First-principles data

Calculations on V2BiSbO8 [C2] with DFT-r2SCAN yield a compression modulus of 19 GPa.

Calculations on MgAl3SiP5 [C222] with r²SCAN+rVV10 yield a compression modulus of 88 GPa.

Calculations on NdRhSe3 [Cmcm] with DFT-r2SCAN yield a compression modulus of 95 GPa.

With DFT-r2SCAN, we obtain for Mg4Ni6Ge2O16As [Cm] a compression modulus of 172 GPa.

Calculations on the beryllium indium telluride BeIn2Te4 [I-4] with DFT-r2SCAN yield a compression modulus of 32 GPa.

Calculations on Li2CuVS4 [P222] with DFT-r2SCAN yield a compression modulus of 20 GPa.

Calculations on Sn2ZnCdCu4S8 [P-42m] with DFT-r2SCAN yield a compression modulus of 74 GPa.

Calculations on the lanthanum nickel titanium oxide La2NiTiO6 [P-1] with r²SCAN+U yield a compression modulus of 163 GPa.

With DFT-r2SCAN, we obtain for the gadolinium lutetium oxide GdLuO3 [C2] a compression modulus of 153 GPa.

Calculations on the vanadium silicide VSi2 [I4/mmm] with DFT-PBEsol yield a compression modulus of 186 GPa. When VSi2 (P6222) is measured, the bulk modulus is 167.2 GPa (single crystal, Hill average of measured single-crystal elastic constants).

Calculations on Nb3W [Fm-3m] with DFT-r2SCAN yield a compression modulus of 208 GPa.

Calculations on the magnesium iron fluoride MgFe2F6 [Pnnm] with r²SCAN+U yield a compression modulus of 33 GPa.